Simulation summary

1. ilmenite-type sodium niobate (10-11) in R-3, 4.5 Å slab: DFT (PBE) computed minimum vertical band gap 3.947 eV [experiment: bulk NaNbO3 (Pbcm): smallest direct gap = 4.45 eV (295 K, spectroscopic ellipsometry)]